DFT results

| crystal | symmetry | system | functional | remark | result | expt. |
|---|---|---|---|---|---|---|
| wurtzite AlN | P63mc | (11-20) surface, 11.0 Å film | PBE | - | calculated band gap 2.95 eV | bulk AlN (wurtzite, P63mc): band gap = 6.2 eV (300 K, direct) |
| SnGeSiN4 | Cc | - | PBEsol | - | ε(0) 14.1 | - |
| (112̄0) hcp yttrium surface | P6₃/mmc, #194 | t_film = 9.0 Å | rev-vdW-DF2 | doubtful: it includes the strain energy of another functional's geometry | surface energy per unit area 1.16 J m-2 | - |
| InAlPSb | R3m | (11-20) surface, 6.5 Å film | PBE | - | conduction band minimum below the vacuum level 4.63 eV | - |
| A15 Nb₃Ga | - | - | LDA (VWN) | - | density of states within about 0.4 eV of the Fermi energy 1.304 states/eV per atom | - |
| (110) tetragonal NaBi surface | P4/mmm, #123 | t_film = 7.3 Å | PBEsol | - | calculated band gap 0.00 eV | bulk NaBi (P4/mmm): band gap = 0 eV (a metal, no gap) |
| hexagonal LiY₃S₃TeSe | P6̄, #174 | - | HSE06 | - | calculated band gap 2.43 eV | - |
| Nb3VN4 | P-6m2 | - | PBE | - | density of states within about 0.4 eV of the Fermi energy 0.304 states/eV per atom | - |
| (010) orthorhombic MnNiP surface | Pnma, #62 | t_film = 6.9 Å | PBE | - | surface energy per unit area 1.69 J m-2 | - |
| (112̄0) rhombohedral GaAlO₃ surface | R3̄, #148 | t_film = 4.9 Å | PW91 | - | conduction band minimum below the vacuum level 4.81 eV | - |
| orthorhombic HfTi₃NbN₅ | Imm2, #44 | - | revTPSS | - | density of states within about 0.4 eV of the Fermi energy 0.427 states/eV per atom | - |
| (100) orthorhombic Pb₃SSe₂ surface | Immm, #71 | t_film = 6.4 Å | MACE-MPA-0 (machine-learned potential) | - | surface energy per unit area 0.43 J m-2 | - |
| monoclinic ordered Ge₀.₅Si₀.₅O₂ | P2₁, #4 | - | MACE-MPA-0 (machine-learned potential) | - | atomic volume 15.9 Å³/atom | - |
| AlB5N6 | Cm | Se substituting for N (site 2 of 6), 1 in 18 | rVV10 | - | energy of substitution 4.85 eV | - |
| rhombohedral zinc sulfide | R3m, #160 | antimony at the sulfur position (Sb_S) (site 1 of 3), sublattice concentration 1/12 | LDA | doubtful: the moment doesn't fit the electron count, so bands are partly filled on this k-mesh | total spin moment per cell 0.556 μ_B; largest on-site spin moment 0.126 μ_B | - |
| tetragonal MgTaNbO₆ | P4₂nm, #102 | - | PBE | without LO-TO splitting | top zone-centre optical mode 843 cm⁻¹ | - |
| 1T-tantalum disulfide | - | bismuth at the tantalum position (Bi_Ta), 11.1% Bi doping | vdW-DF-cx | doubtful: the cells may differ in a second way, such as a distortion that only some of them made, so their differences needn't come from the stated change | density of states within about 0.4 eV of the Fermi energy 0.315 states/eV per atom | - |
| BiSb3Se3Te3 | Cm | - | PBE+D3(BJ) | - | lattice constant a 19.90 Å; b-axis length 4.174 Å; lattice constant c 7.192 Å; ρ_calc 6.679 g cm⁻³; mean nearest-neighbour (NN) spacing 2.889 Å; angle β between the conventional lattice vectors a and c 96.31 deg | - |
| monoclinic Al₃B₅As₈ | Cm, #8 | silicon at the boron position (Si_B) (site 1 of 5), 10% Si doping | r2SCAN | - | density of states within about 0.4 eV of the Fermi energy 0.109 states/eV per atom | - |
| Fe2InSb | P21 | - | PBEsol | doubtful | heat of formation 0.20 eV/atom | - |
| Si3AsP2 | - | sheet | PBE+D3(BJ) | doubtful: it includes the strain energy of another functional's geometry | E_mix (reference: SiP and SiAs sheets of the same type) 5.212 meV atom⁻¹ | - |
| orthorhombic PdAu₂ | Cmcm, #63 | - | PBE | - | atomic volume 17.0 Å³/atom | - |
| (112̄0) ilmenite-type potassium metaantimonate surface | - | t_film = 11.0 Å | PBE+D3(BJ) | - | ionization potential (IP) 6.12 eV | - |
| cubic IrSn₂ | Fm3̄m, #225 | - | SCAN | - | density of states within about 0.4 eV of the Fermi energy 0.405 states/eV per atom | - |